First-principles data

r²SCAN+D3(BJ) run on orthorhombic RhZnScO4 in Imma, No. 74 finished: electron effective mass = 0.59 m_e
r²SCAN+D3(BJ) run on monoclinic Bi3SbTe6 in Cm, No. 8 finished: density = 7.172 g/cm³, mean distance to the nearest neighbour = 3.054 Å, lattice constant a = 22.70 Å, lattice constant b = 4.344 Å, lattice constant c = 7.536 Å, β of the conventional cell = 109.3 °
r²SCAN+D3(BJ) run on tetragonal Cu2AgAsTe4 in I-42m, No. 121, -0.8% biaxial strain parallel to (001) finished: density of states within about 0.2 eV of the Fermi level = 0.197 states/eV per atom, energy relative to the unstrained cell = 0.684 meV/atom, mean in-plane stress, positive in tension = -0.461 GPa
r²SCAN run on SrCaO4 in C2, -3% biaxial strain in the (001) plane finished: lattice constant a = 6.811 Å, lattice constant b = 3.628 Å, lattice constant c = 7.362 Å, density = 3.931 g/cm³, mean distance to the nearest neighbour = 1.807 Å, shortest distance from Sr to its first shell of neighbours = 2.462 Å
r²SCAN run on rhombohedral indium gallium zinc oxide in R3m, No. 160, external pressure of 16 GPa finished: change in volume = -7.226 %
r²SCAN+rVV10 run on hexagonal AgIn in P63/mmc, No. 194 finished: formation energy = 0.02 eV/atom
BEEF-vdW run on CsLiGeF6 in P312 finished: volume = 17.8 Å³/atom
PET-MAD-S 1.6 (machine-learned potential) run on monoclinic Al4BNPAs3 in Cm, No. 8 finished: volume = 18.0 Å³/atom
GGA-PBEsol run on monoclinic Si2GeAl in Cm, No. 8 finished: resistivity at 300 K = 12.4 μΩ cm
HSE run on tetragonal CuNbTiHf in P4mm, No. 99 finished: computed band gap = 0.00 eV
MACE-MPA-0 (machine-learned potential) run on tetragonal SnHg2CdTe4 in I-4, No. 82 (remark: doubtful: the cell is unstable against strain in DFT) finished: elastic constant C11 = 40.60 GPa, elastic constant C12 = 33.03 GPa, elastic constant C13 = 32.39 GPa, elastic constant C33 = 40.02 GPa, elastic constant C44 = -8.86 GPa
r²SCAN run on cubic Ga4Mn in Im-3m, No. 229 finished: volume = 17.3 Å³/atom
LDA+U run on cubic TiAg3LiSe4 in P-43m, No. 215 finished: bulk modulus = 39 GPa
r²SCAN run on rhombohedral WTa4 in R-3m, No. 166 finished: density of states within about 0.2 eV of the Fermi level = 0.991 states/eV per atom
r²SCAN+rVV10 run on trigonal TiZr2Se3Te3 in P3m1, No. 156 finished: density of states within about 0.2 eV of the Fermi level = 0.247 states/eV per atom, shear modulus (Hill average) = 21.56 GPa, Young's modulus (Hill average) = 52.38 GPa, elastic constant C11 = 93.46 GPa, elastic constant C12 = 20.09 GPa, elastic constant C13 = 9.79 GPa
GGA-PBEsol run on trigonal RhLiRbCsBr6 in P3m1, No. 156, +3% biaxial strain parallel to (11-20) finished: lowest optical phonon at the zone centre (negative if imaginary) = 29.52 cm⁻¹, mean electronic relative permittivity = 3.609, long-wavelength refractive index (mean over directions) = 1.900
r²SCAN run on monoclinic V3WSi3Ge in Pm, No. 6 finished: electron-phonon coupling constant λ = 0.489, electrons' mean free path at 300 K = 4.173 nm
evGW@r²SCAN run on InPS3Se in P1, -3% uniaxial strain along [001] finished: computed band gap = 3.82 eV
SevenNet-0 (machine-learned potential) run on CdZn3O4 in Amm2 finished: formation energy = -1.31 eV/atom
GGA-PBEsol run on monoclinic GaIn3P2Sb2 in C2/m, No. 12 finished: elastic Debye temperature = 227.9 K
HSE run on tetragonal Al2Pt2Ba in I4/mmm, No. 139 (remark: without LO-TO splitting) finished: highest zone-center phonon = 308 cm-1
rMS-RPBEl run on tetra-auricupride (CuAu), +2% strain applied along the [100] axis finished: volume = 14.4 Å³/atom [measured: unstrained CuAu (P4/mmm): volume 14.39 Å³/atom (diffraction)]
HSE run on SrBi2HfO6 in R3, at 9 GPa finished: computed smallest direct gap = 4.208 eV
GGA-PBEsol run on monoclinic AuRbCs3I2Cl in Pm, No. 6 finished: lowest optical phonon at the zone centre (negative if imaginary) = 21.16 cm⁻¹, mean electronic relative permittivity = 3.044, long-wavelength refractive index (mean over directions) = 1.745